DFT results

[GGA-PBE] TaSiC₂ (P6₃mc): mean atomic volume = 12 Å^3/atom
[SCAN] ordered PbS₀.₂₅Se₀.₇₅ (Pmmm): mean atomic volume = 28 Å^3/atom
[GGA-PBE] B1 indium(III) nitride, +1.6% uniaxial deformation along [001]: mean atomic volume = 13 Å^3/atom; vs lab value: unstrained InN (P63mc): volume 15.39 Å³/atom (diffraction)
[GFN1-xTB (tight binding)] Ag₂Br₃ (R3̄c): mean atomic volume = 27 Å^3/atom
[PBE+D3(BJ)] ZrTiS2Se2 (P3m1), -1.5% biaxial strain in the (0001) plane: mean atomic volume = 21 Å^3/atom
[GGA-PBEsol] cubic Cs3Sb (Fm-3m), +1.2% uniaxial strain along [110]: mean atomic volume = 46 Å^3/atom
[r2SCAN meta-GGA] B2 PdLi: mean atomic volume = 13 Å^3/atom; vs lab value: volume 13.31 Å³/atom (diffraction)
[PET-MAD-S 1.6 (machine-learned potential)] Ti₂N₂S (Cmc2₁), at a pressure of 8 GPa: mean atomic volume = 15 Å^3/atom
[PET-MAD-S 1.6 (machine-learned potential)] BaSrHfTiO6 (Cm), +2% uniaxial strain along [001]: mean atomic volume = 13 Å^3/atom
[PET-OMat-S (machine-learned potential)] Si₂GeO₆ (C222), -2% uniaxial deformation along [100]: mean atomic volume = 15 Å^3/atom
[PET-MAD-S 1.6 (machine-learned potential)] CdSnSeTe (P3m1): mean atomic volume = 34 Å^3/atom
[PET-OMAD-S (machine-learned potential)] SrScB₄C₄ (P4/m): mean atomic volume = 10 Å^3/atom